DFT results

Q: What does GGA-PBE give for a (11-20)-oriented surface of delta-WN (d_slab = 4.3 Å)?
A: The γ_surf is 1.89 J/m^2.

Task: estimate the GGA-PBEsol result for monoclinic ordered NaSbTe₁.₅Se₀.₅ (Pm) (remark: doubtful).
Answer: hole effective mass (harmonic mean over directions) 0.506 m0

Q: What does PET-OMat-S (machine-learned potential) give for trigonal TiV₃Al₂C₂ (P3m1)?
A: The E_f is -0.59 eV/atom.

Task: estimate the GGA-PBE result for GaAl2N3 (Cmc21).
Answer: calculated minimum direct band gap 3.469 eV
As measured, GaAl2N3 (alloy, P63mc) has a band gap of 4.87 eV (film, optical transmittance and reflectance).

Q: What does SevenNet-0 (machine-learned potential) give for tetragonal Th₃Si₂ (P4/mbm)?
A: The volume is 25.6 A^3/atom.
Experiment gives it a volume of 25.50 Å³/atom (diffraction).

Task: estimate the HSE06@PBE result for a Si_Sb center (3-fold site) in a sheet of ordered BiSbSe₀.₅TeS₁.₅ (25% Si doping).
Answer: calculated width of the largest electronic gap close to EF 0.507 eV, calculated E_LUMO − E_HOMO 0.507 eV, total spin magnetic moment of the cell 0.988 μ_B and largest local spin magnetic moment μ_spin 0.162 μ_B

Task: estimate the GGA-PBE result for tetragonal CuZnCdScS₄ (I-4).
Answer: alloy formation enthalpy from the I-42m parent compounds CuZn₂ScS₄ and CuCd₂ScS₄ 0.221 meV/atom

Task: estimate the GGA-PBE result for a (100)-oriented surface of orthorhombic Ni₂PI (Pmn2₁) (d_slab = 3.5 Å).
Answer: γ_surf 0.16 J/m^2

Task: estimate the GGA-PBE result for a Hf_Zr center in rhombohedral Zr₂BC (R-3m) (1 of 14 replaced).
Answer: lattice parameter a 3.355 Å, cell parameter along the c axis 16.93 Å, mean dopant-site bond length (CN = 6) 2.388 Å and volumetric strain based on volume per atom -0.219 %

Q: What does GGA-PBE give for RuNiGe4 (R-3m)?
A: The density of states within about 0.4 eV of the Fermi energy is 0.492 states/eV per atom.

Task: estimate the PBE0 result for a v_Te× center in trigonal ordered ZnSe₀.₅Te₀.₅ (P3m1) (36-atom host supercell).
Answer: calculated width of the largest electronic gap close to EF 2.537 eV and calculated E_LUMO − E_HOMO 2.537 eV
In experiments on undoped ZnSe0.5Te0.5 (alloy, F-43m), the band gap is 2.12 eV.

Task: estimate the WC result for a (100)-oriented surface of orthorhombic PtNiGe₂ (Pmn2₁) (d_slab = 7.2 Å).
Answer: electron work function 4.74 eV

Q: What does PET-MAD-S 1.6+D3(BJ) (machine-learned potential) give for a sheet of Al2Ga4Se5S (remark: doubtful: the cell and its end members may not have kept one structure)?
A: The alloy formation energy referenced to the corresponding Al₆Se₅S and Ga₆Se₅S sheets is -11.66 meV/atom.

Q: What does HSE give for hexagonal ordered NbW₀.₅Mo₁.₅S₃Se₃ (P-62m)?
A: The calculated band gap is 0.00 eV.

Task: estimate the PET-OMat-S (machine-learned potential) result for CsCl-type LaZn (Pm-3m).
Answer: volume 26.6 A^3/atom
As measured, LaZn (Pm-3m) has a volume of 26.37 Å³/atom (diffraction).

Q: What does rev-vdW-DF2 give for PbSnO2 (P4/nmm)?
A: The lattice parameter a is 3.928 Å, the cell parameter along the c axis is 10.01 Å, the mass per unit volume is 7.696 g/cc, the average distance from each atom to its closest neighbor is 2.279 Å and the avg. interlayer spacing is 5.005 Å.

Task: estimate the HSE result for a Ga_P× center in rhombohedral GaP (R-3m) (28-atom host supercell) (remark: doubtful).
Answer: total spin magnetic moment of the cell 0.250 μ_B and largest local spin magnetic moment μ_spin 0.041 μ_B

Task: estimate the GFN1-xTB (tight binding) result for orthorhombic ordered Ge₀.₃₇₅Si₀.₆₂₅ (Amm2).
Answer: volume 22.8 A^3/atom

Q: What does PW91 give for the (010) surface of Nb2AsP (Imm2) (3.4 Å film)?
A: The conduction band minimum below the vacuum level is 4.84 eV.

Q: What does r²SCAN give for monoclinic In₂GaAl₃Sb₂As₄ (Cm)?
A: The volume is 26.7 A^3/atom.

Task: estimate the HSE06@PBE result for a (0001)-oriented surface of hexagonal Ga₃NO₃ (P6₃/m) (d_slab = 7.8 Å).
Answer: conduction band minimum below the vacuum level 4.25 eV

Q: What does GGA-PBEsol give for orthorhombic TiWAl₄ (Amm2)?
A: The lattice parameter a is 4.023 Å, the length of lattice vector b is 3.819 Å, the cell parameter along the c axis is 11.86 Å, the mass per unit volume is 6.192 g/cc, the average distance from each atom to its closest neighbor is 2.671 Å and the shortest interatomic contact is 2.652 Å.

Q: What does GGA-PBEsol give for cubic BaSrPbHfO₆ (F-43m) (remark: doubtful: the cell and its end members may not have kept one structure)?
A: The alloy formation enthalpy from the Fm-3m parent compounds Ba₂PbHfO₆ and Sr₂PbHfO₆ is 2.087 meV/atom.

Q: What does r²SCAN give for a neutral W-on-Se antisite in a sheet of WSeTe (36-atom cell)?
A: The total spin magnetic moment of the cell is 2 μ_B and the largest local spin magnetic moment μ_spin is 1.093 μ_B.

Q: What does r²SCAN give for the (100) surface of GdRuPdSi2 (I-4m2) (4.1 Å film) (remark: doubtful: it includes the strain energy of another functional's geometry)?
A: The γ_surf is 1.88 J/m^2.

Task: estimate the GGA-PBEsol result for ScAl2InN4 (R-3m).
Answer: lattice parameter a 3.054 Å, cell parameter along the c axis 29.99 Å, mass per unit volume 5.549 g/cc, average distance from each atom to its closest neighbor 2.124 Å, average bond length from Sc to its 6 closest atoms 2.200 Å and average bond length from Al to its 6 closest atoms 2.087 Å

Q: What does GGA-PBEsol give for a (100)-oriented surface of orthorhombic Co₂Pd (Immm) (d_slab = 6.5 Å)?
A: The magnetic moment per atom is 1.37 μB per atom.

Task: estimate the PET-OMat-S (machine-learned potential) result for rhombohedral K₄CdP₂ (R-3m).
Answer: stiffness matrix element C44 5.39 GPa, isotropic Poisson ratio (VRH) 0.289, longitudinal wave velocity of the polycrystalline aggregate 3.522 km/s, polycrystalline transverse sound velocity 1.918 km/s and θD from the mean sound velocity 191.5 K

Q: What does GGA-PBEsol give for a v_N× center (next to 3 Al and 1 Ga) in monoclinic ordered Sc₀.₂₅Ga₀.₂₅Al₀.₅N (Pm) (relative to the pure elements, supercell of 32 atoms)?
A: The formation energy is 5.17 eV.

Task: estimate the GGA-PBEsol result for monoclinic Ru₂CuAg (P2/m).
Answer: volume 13.7 A^3/atom

Q: What does r²SCAN give for a S_N center in layered hexagonal AlN (P6₃/mmc) (1 of 24 replaced)?
A: The calculated width of the largest electronic gap close to EF is 3.636 eV and the calculated E_LUMO − E_HOMO is 0.000 eV.
As measured, undoped AlN (hexagonal, P63mc) has a band gap of 6.0 eV.

Task: estimate the GGA-PBE result for monoclinic ordered Ge₁.₅Si₁.₅N₄ (Cc).
Answer: E_f -0.52 eV/atom